Formula & Symmetry & Case & Functional & Remark & Result & experiment \\
\hline
Cu$_2$SnGeO$_6$ & R3, #146 & - & RPBE & - & total magnetic moment per atom 0.20 μ_B/atom & - \\
Co4N & Pm-3m & - & PW91 & - & N(E$_F$) 1.584 states/eV per atom; spin polarization around the Fermi energy -82.81 %; maximum site-projected spin moment 1.900 Bohr magnetons & Co4N (Pm-3m): ordered moment = 1.75 μB (film, for Co, 17 K, polarised neutron reflectivity at 0.5 T) \\
TiSi$_3$C$_4$ & P3m1, #156 & - & DFT-r2SCAN & - & CBM effective mass 0.52 m₀ & - \\
2H-GaSb & - & -1.5% uniaxial deformation along [11-20], cell otherwise fixed & SevenNet-0 (machine-learned potential) & - & ΔE vs. the undeformed cell 1.388 meV atom⁻¹; σ (uniaxial, tension positive) -0.998 GPa & - \\
MoSSe & - & 2D sheet, in-plane strain: +0.5%, biaxial & Stillinger-Weber (force field) & - & ΔE vs. the undeformed cell 0.590 meV atom⁻¹; average in-plane stress (tensile positive) 0.623 N/m & - \\
ZrTiNbN$_3$ & I4mm, #107 & +0.5% isotropic strain within the (001) plane & DFT-PBE & - & volume 11.0 Å³ per atom & - \\
Ga$_3$PAs$_2$ & Pmn2$_1$, #31 & - & DFT-HSE06 & - & calculated energy gap 1.85 eV & - \\
C11b Cr2Al & I4/mmm & -1% uniaxial strain along [110] & DFT-PBEsol & - & volume 12.2 Å³ per atom & - \\
CuAu-ordered In$_{0.5}$Ga$_{0.5}$Sb & P-4m2, #115 & - & DFT-PBEsol & doubtful & elastic stiffness c44 31.38 GPa; ν$_H$ 0.293; empirical-model Hv 3.481 GPa; aggregate compressional wave velocity V$_P$ 3.727 km/s; polycrystalline transverse sound velocity 2.017 km/s; Θ$_D$ (elastic) 212.5 K & - \\
TiNbCN & P3m1, #156 & same cell size and shape as TiMoCN & DFT-PBE & - & calculated energy gap 0.00 eV & - \\
hcp Au & - & - & DFT-PBEsol & doubtful & volume 17.0 Å³ per atom & volume = 17.77 Å³/atom (diffraction) \\
ordered Ta$_{0.5}$Nb$_{0.5}$Ru & P4/mmm, #123 & +1.6% biaxial strain in (001), no Poisson relaxation & DFT-PBEsol & - & DOS within ~0.2 eV of E$_F$ 0.919 states/eV per atom; mean Fermi velocity ⟨v$_F$⟩ 3.660 10⁵ m/s; mean in-plane stress (negative in compression) 8.364 GPa & - \\